compound; space group; system; theory; result; measured
NaLaZr2O6; Fm-3m; -; r²SCAN+D3(BJ)-ATM; volume 13.9 Å³/atom; -
K2BiCPO7; P21/m; +3% [100] uniaxial strain; DFT (PBEsol); volume 17.2 Å³/atom; -
AgTaP2; R-3m; -; DFT (PBEsol); mean Fermi velocity 3.972 10⁵ m/s; -
ordered In2S1.5Te1.5; C2/m; under 3 GPa; r²SCAN+D3(BJ); "lattice constant a 18.78 Å; lattice constant b 3.981 Å; lattice constant c 6.835 Å; density 6.122 g/cm³; mean distance to the nearest neighbour 2.676 Å"; -
YScO3; P63/mmc; +1.6% [1-100] uniaxial strain; GLLB-SC; computed band gap 6.30 eV; YScO3 (amorphous): band gap = 6.0 eV (film)
Fe2Pt3Pd3; P4mm; -; DFT (r2SCAN); "density of states within about 0.2 eV of the Fermi level 0.675 states/eV per atom; spin polarisation near the Fermi level -39.58 %; largest spin moment on one atom 3.500 μB"; -
L12 Pt3Ga; Pm-3m; +0.75% uniaxial strain along [111]; PET-OMat-S (machine-learned potential); volume 15.3 Å³/atom; unstrained Pt3Ga (P4/mbm): volume = 14.76 Å³/atom (diffraction)
Pt3Cu; Pmmm; under 10 GPa; DFT (PBE); volume 14.3 Å³/atom; -
Ti2TaMo3; Cmmm; -1% (001) biaxial strain; PET-OMAD-S (machine-learned potential); "energy relative to the unstrained cell 1.928 meV/atom; mean in-plane stress, positive in tension -1.950 GPa"; -
Hf2GeNbO8; Amm2; -; revTPSS; density of states within about 0.4 eV of the Fermi level 0.111 states/eV per atom; -
SnSi2Ge3; P3m1; +0.8% [1-100] uniaxial strain; DFT (PBEsol); mean transverse strain -0.181 %; -
K2CoNiO3; C2/c; -; PBE+U; computed gap between filled and empty bands at the mesh's k-points, which can be wider than the band gap (0 if under 0.1 eV) 1.82 eV; -